First-principles data

When the (11$\bar{2}$0) surface plane of BiCa$_{2}$Sb (space group R3m) (7.3 Å film) is calculated with DFT-r2SCAN (remark: doubtful: the gap is so narrow that the bands may be crossed or inverted), the calculated minimum direct band gap is 0.384 eV.
When F$_{3}$Ga (space group R$\bar{3}$c) is calculated with DFT-HSE06, the calculated minimum direct band gap is 7.510 eV. Experiment gives it a band gap of 9.6 eV (rhombohedral).
We ran DFT-HSE06 on the (010) surface plane of Cs$_{2}$LiSb (space group Cmcm) (8.7 Å film) and found that its calculated minimum direct band gap is 0.657 eV.
We ran DFT-HSE06 on the (11-20) surface of Cd3ZnS3Te (space group P3m1) (8.3 Å film) and found that its calculated minimum direct band gap is 2.385 eV.
We ran DFT-HSE06 on the (100) surface plane of ordered CdS$_{0.2}$Se$_{0.8}$ (space group I$\bar{4}$) (14.3 Å film) and found that its calculated minimum direct band gap is 1.436 eV.
When BrO$_{2}$SrTl (space group P2$_{1}$/m) is calculated with optPBE-vdW, the calculated minimum direct band gap is 2.352 eV.
We ran GW (G0W0@PBE) on the (110) surface plane of Ca$_{2}$O$_{7}$V$_{2}$ (space group C2/m) (11.2 Å film) and found that its calculated minimum direct band gap is 6.624 eV. Experiment gives bulk Ca2O7V2 (P-1) a band gap of 2.67 eV (powder, UV-visible absorption edge).
When the (001) surface of BiAsS3 (space group Pnma) (13.0 Å film) is calculated with HISS, the calculated minimum direct band gap is 1.928 eV.
We ran HSEsol+SOC on double perovskite La$_{2}$LiO$_{6}$Sb and found that its calculated minimum direct band gap is 6.227 eV.
When the (11$\bar{2}$0) surface plane of AcKSeTe (space group R3m) (7.0 Å film) is calculated with DFT-r2SCAN, the calculated minimum direct band gap is 1.867 eV.
When the (100) surface plane of GeLi$_{2}$S$_{4}$Sr (space group I$\bar{4}$2m) (13.0 Å film) is calculated with DFT-HSE06, the calculated minimum direct band gap is 3.424 eV. Experiment gives bulk GeLi2S4Sr (tetragonal, I-42m) a band gap of 3.75 eV.
We ran rev-vdW-DF2 on NiO2 (space group P63mc) and found that its calculated minimum direct band gap is 1.268 eV.
When the (10$\bar{1}$0) surface plane of Cd$_{6}$SSe$_{5}$ (space group P31m) (12.8 Å film) is calculated with HSE12s, the calculated minimum direct band gap is 2.287 eV.
We ran DFT-r2SCAN on the (010) surface plane of ordered Ga$_{0.5}$Al$_{0.5}$N (space group Pna2$_{1}$) (15.7 Å film) and found that its calculated minimum direct band gap is 3.056 eV.
We ran DFT-r2SCAN on the (110) surface plane of Bi$_{2}$Mg$_{2}$Sr (space group C2/m) (9.0 Å film) and found that its calculated minimum direct band gap is 1.155 eV.
We ran DFT-HSE06 on the (001) surface plane of AuRb$_{3}$Sn$_{4}$ (space group Pmmn) (13.1 Å film) and found that its calculated minimum direct band gap is 0.565 eV.